HSE06@PBE gives monoclinic CdAlS2Cl (P2/m, #10) (at 1.5 GPa) a computed band-gap energy of 2.30 eV.
As measured, BaCu2Se2 (I4/mmm) has a volume of 21.52 Å³/atom (diffraction). WC gives BaCu2Se2 (I4/mmm) a volume per atom of 21.2 Å^3/atom.
PBE gives trigonal HgSiNP (P3m1, #156) (+0.75% [11-20] uniaxial strain) a volume per atom of 17.8 Å^3/atom.
PBEsol predicts that hexagonal WMo2N3 (P-6m2, #187) (-3% [0001] uniaxial strain) has a density of states N(E) averaged over approximately EF ± 0.4 eV of 0.429 states/eV per atom, a strain energy per atom of 20.34 meV atom⁻¹ and a stress along the uniaxial loading direction (positive for tension) of -21.51 GPa.
PBEsol gives monoclinic Sn3S2Se (P2/m, #10) (at the lattice parameters of Pb3S2Se) a computed band-gap energy of 0.00 eV.
In the lab, TlBr (Pm-3m) shows a volume of 31.52 Å³/atom (diffraction). PBE predicts that CsCl-type TlBr (Pm-3m, #221) has a volume per atom of 33.0 Å^3/atom.
In the lab, Mn3ZnN (Pm-3m) shows an ordered moment of 0.617 μB (cubic, for Mn, 4.2 K, Mn I site). LDA predicts that cubic Mn3ZnN (Pm-3m, #221) has a density of states N(E) averaged over approximately EF ± 0.2 eV of 0.933 states/eV per atom, a spin polarization near EF of -5.51 % and a maximum atom-resolved spin moment of 1.017 Bohr magnetons.
optB86b-vdW predicts that YZrPt4 (F-43m) (at 5 GPa) has a volume per atom of 17.6 Å^3/atom.
PET-OMat-S (machine-learned potential) predicts that rhombohedral Ti4C3N (R-3m, #166) has a volume per atom of 10.0 Å^3/atom.
PBE+D3(BJ) predicts that trigonal ordered MoSe1.5Te0.5 (P3m1, #156) (-0.8% (0001) biaxial strain) (remark: doubtful) has a one-third of the trace of the high-frequency dielectric tensor of 15.66 and a static refractive index n(0) averaged over directions of 3.957.
PBEsol predicts that BeTe (F-43m) has a Voigt-Reuss-Hill Poisson ratio ν_VRH of 0.225, a polycrystalline longitudinal sound velocity of 4.724 km/s, a S-wave velocity of the polycrystalline material of 2.815 km/s and a ΘD (elastic) of 330.6 K.
PBEsol gives monoclinic LaCoP3 (C2/m, #12) a volume per atom of 20.3 Å^3/atom.
PBEsol gives trigonal ordered Hg0.25Cd0.75S0.5Te0.5 (P3m1, #156) (at the lattice parameters of HgZn3S2Te2) an average distance from each atom to its closest neighbor of 2.474 Å and a mean distance between the cadmium site and the 4 closest atoms of 2.524 Å.
PBE gives monoclinic Cu7Zn (P2/m, #10) a shortest Cu–X distance (X in the first shell) of 2.563 Å and a distance from copper to the furthest atom in its first coordination sphere of 2.607 Å.
PBE predicts that tetragonal MgInCH (P4/mmm, #123) (remark: without LO-TO splitting) has a highest-frequency Γ mode without LO–TO splitting of 871 cm-1.
LDA predicts that TiFe (Pm-3m) (+3.6% biaxial strain in the (001) plane, other dimensions held) (remark: doubtful) has a density of states N(E) averaged over approximately EF ± 0.2 eV of 0.371 states/eV per atom.
As measured, unstrained BN (hexagonal, P63/mmc) has a = 2.51, c = 6.69 Å (293 K) and a density of 2.27 g/cm³ (theoretical density). rev-vdW-DF2 gives h-BN (P63/mmc) (-1% biaxial strain in the (0001) plane) a cell parameter a of 2.487 Å, a cell length c of 6.575 Å, a D_calc of 2.341 g/cm^3, an average distance from each atom to its closest neighbor of 1.436 Å, a shortest B–X distance (X in the first shell) of 1.436 Å and a distance from boron to the furthest atom in its first coordination sphere of 1.436 Å.
PBE predicts that trigonal NiPd (P-3m1, #164) (uniaxial [1-100] strain of -2.25%, laterally clamped) has a net magnetic moment μ of 0.50 μB/atom.
PBEsol predicts that orthorhombic YAlO3 (Imma, #74) (+0.75% [001] uniaxial strain) (remark: without LO-TO splitting) has a highest-frequency Γ mode without LO–TO splitting of 755 cm-1.
HSEsol gives tetragonal LuTaO4 (P-4m2, #115) a computed band-gap energy of 3.79 eV.
PBEsol gives a two-dimensional (2D) nanosheet of PtO2 (in-plane εxx = εyy = -0.8%) an average distance from each atom to its closest neighbor of 2.024 Å, a height difference Δz between the highest and lowest atoms of 1.904 Å, a shortest Pt–X distance (X in the first shell) of 2.024 Å and a distance from platinum to the furthest atom in its first coordination sphere of 2.024 Å.
WC predicts that monoclinic InGa5N6 (Cm, #8) has a formation energy from the elements of -0.63 eV atom⁻¹.
PBE+D3(BJ) predicts that ScNbSe4 (P-6m2) (-2.4% biaxial strain in the (0001) plane) (remark: doubtful) has a strain energy per atom of 11.13 meV atom⁻¹.
Measurements on ZnS (P63mc) find a band gap of 3.83 eV (8H). PBE0@PBE predicts that 8H-ZnS (P6_3mc, #186) has a computed lowest direct bandgap of 4.175 eV.
PET-MAD-S 1.6 (machine-learned potential) gives tetragonal ordered MgS0.5Se0.5 (P-4m2, #115) a formation energy from the elements of -1.57 eV atom⁻¹.
HSE06@PBE predicts that cotunnite-type SrH2 (Pnma, #62) has a computed lowest direct bandgap of 4.971 eV.
PET-OMat-S (machine-learned potential) predicts that monoclinic ordered W0.25Mo0.75 (C2/m, #12) has a volume per atom of 15.9 Å^3/atom.
GLLB-SC gives cubic MgTe (Fm-3m, #225) a hole eff. mass (directional harmonic avg.) of 0.356 m_0.
r2SCAN0 gives monoclinic ZrGe3O8 (P2/c, #13) (P2/c-type order, 50% pairs of dissimilar atoms) (remark: doubtful: it includes the strain energy of another functional's geometry) a ΔE vs. C222 order of 4.199 meV atom⁻¹.
When unstrained SiC (3-layer polytype, F-43m) is measured, the highest zone-centre phonon is 795 cm⁻¹ (Raman). PET-MAD-S 1.6 (machine-learned potential) gives rock-salt SiC (Fm-3m) (+1% biaxial strain in the (001) plane) (remark: without LO-TO splitting) a highest-frequency Γ mode without LO–TO splitting of 453 cm-1.
r2SCAN gives a two-dimensional (2D) nanosheet of CdSeMoO6 (in-plane εxx = εyy = +1%) an E_vac − E_VBM of 8.86 eV.
HSE03 gives tetragonal InGa2As3 (I-4m2, #119) a computed band-gap energy of 0.76 eV.